Q: What does hybrid DFT (HSE06) give for the (110) surface of Zr4N (Cmce) (11.1 Å thick) (remark: doubtful: it includes the strain energy of another functional's geometry)?
A: The surface energy is 2.44 J m⁻².

Q: What does DFT (r2SCAN) give for Hg substituting for Cd in MgCd2ZnO4 (C2/m) (1-in-8 replacement)?
A: The lattice parameter along the a axis is 10.70 Å, the unit-cell parameter b is 3.151 Å, the lattice parameter c is 5.458 Å, the mean dopant-site bond length (CN = 6) is 2.394 Å and the relative change in volume per atom is 0.745 %.

Task: estimate the DFT (LDA) result for the (010) surface of YIrSi (Pnma) (8.4 Å thick).
Answer: electronic density of states near the Fermi level (within about 0.2 eV) 0.532 states/eV per atom

Experimentally, CsH (Fm-3m) has a formation enthalpy of -54.19 kJ/mol (powder, 298.15 K, National Bureau of Standards evaluation of thermochemical measurements).
Task: estimate the DFT (LDA) result for cesium hydride (CsH) (P63/mmc).
Answer: E_f -0.30 eV atom⁻¹

Task: estimate the r2SCAN+SOC result for K2AgAuSeS (Cm).
Answer: orientationally averaged effective hole mass (harmonic average) 0.344 m_e

Task: estimate the BLYP result for Hf5In3 (P4/mmm) (remark: doubtful: it includes the strain energy of another functional's geometry).
Answer: E_f -0.04 eV atom⁻¹

Task: estimate the r2SCAN+rVV10+SOC result for Cu substituting for Ni in Hf2Ni (I4/mcm) (25% Cu substitution) (remark: doubtful: the average over energy may be far from the value at the Fermi level itself, and can even change the other way).
Answer: electronic density of states near the Fermi level (within about 0.4 eV) 0.998 states/eV per atom

Q: What does hybrid DFT (HSE06) give for a neutral native Au interstitial in LaYAuZn (P4mm) (32-atom supercell, referenced to the pure elements) (remark: doubtful: it includes the strain energy of another functional's geometry)?
A: The defect formation energy is 0.60 eV.

Task: estimate the PBEsol+D3(BJ) result for the (110) surface of Zn3S2Se (Cmc21) (7.6 Å thick) (remark: doubtful: it includes the strain energy of another functional's geometry).
Answer: surface energy 0.68 J m⁻²

Q: What does hybrid DFT (HSE06) give for a neutral Au-on-Ag antisite in Au3Ag (Pmm2) (32-atom cell)?
A: The electronic density of states near the Fermi level (within about 0.4 eV) is 0.217 states/eV per atom.

Q: What does HSEsol give for BaAs3 (P21/c)?
A: The calculated bandgap energy is 1.53 eV.

Q: What does hybrid DFT (HSE06) give for the (100) surface of Cs2HgSnTe4 (I-42m) (13.5 Å film)?
A: The surface energy is 0.14 J m⁻².